First-principles data

[GGA-PBEsol] cubic FRb (space group No. 216): shear modulus (Hill average) = 3.01 GPa, Young's modulus (Hill average) = 8.59 GPa, energy relative to the rocksalt structure = 88.28 meV/atom, Poisson's ratio (Hill average) = 0.427 [experiment: FRb (Fm-3m): shear modulus = 12.7 GPa (single crystal, Voigt-Reuss-Hill average of single-crystal constants), Poisson's ratio = 0.276 (298.15 K); FRb (NaCl structure, Fm-3m): Young's modulus = 33.35 GPa (polycrystal, 298 K, Voigt-Reuss-Hill average of single-crystal constants, from single-crystal elastic constants)]
[PET-OMat-S (machine-learned potential)] orthorhombic CoMnPt2 (space group No. 47): shear modulus (Hill average) = 81.92 GPa, Young's modulus (Hill average) = 208.6 GPa
[PET-OMat-S (machine-learned potential)] wurtzite CdTe (space group P63mc): shear modulus (Hill average) = 12.80 GPa, Young's modulus (Hill average) = 33.91 GPa, elastic constant C11 = 50.97 GPa, elastic constant C12 = 26.75 GPa, elastic constant C13 = 19.30 GPa, elastic constant C33 = 57.92 GPa [experiment: CdTe (F-43m): shear modulus = 14.2 GPa; CdTe (cubic, F-43m): Young's modulus = 36.52 GPa]
[MACE-MPA-0 (machine-learned potential)] orthorhombic O6Pb2TiZr (space group No. 25), started as Pmm2 (remark: doubtful: the cell is unstable against strain in DFT): shear modulus (Hill average) = 24.03 GPa, Young's modulus (Hill average) = 64.03 GPa, Poisson's ratio (Hill average) = 0.332, longitudinal speed of sound in a polycrystal = 3.614 km/s, transverse speed of sound in a polycrystal = 1.812 km/s, elastic Debye temperature = 246.8 K [experiment: PbZr0.5Ti0.5O3 (alloy): shear modulus = 30 GPa (ceramic, sample possibly porous)]
[GFN1-xTB (tight binding)] orthorhombic C3Ti2V (space group No. 71): shear modulus (Hill average) = 127.8 GPa, Young's modulus (Hill average) = 329.3 GPa, Poisson's ratio (Hill average) = 0.288, longitudinal speed of sound in a polycrystal = 8.847 km/s, transverse speed of sound in a polycrystal = 4.827 km/s, elastic Debye temperature = 764.4 K
[SevenNet-l3i5 (machine-learned potential)] LaZnSbO (space group P4/nmm): shear modulus (Hill average) = 16.77 GPa, Young's modulus (Hill average) = 45.89 GPa, elastic constant C11 = 100.7 GPa, elastic constant C12 = 56.67 GPa, elastic constant C13 = 42.56 GPa, elastic constant C33 = 62.25 GPa
[PET-OMAD-S (machine-learned potential)] CaLaLi4Ge4 (space group C2/m): shear modulus (Hill average) = 24.08 GPa, Young's modulus (Hill average) = 60.42 GPa
[PET-OMAD-S (machine-learned potential)] cubic PdSi (space group No. 221): shear modulus (Hill average) = 17.68 GPa, Young's modulus (Hill average) = 51.21 GPa, energy relative to the P213 structure = 136.7 meV/atom, Poisson's ratio (Hill average) = 0.448, longitudinal speed of sound in a polycrystal = 4.834 km/s, transverse speed of sound in a polycrystal = 1.482 km/s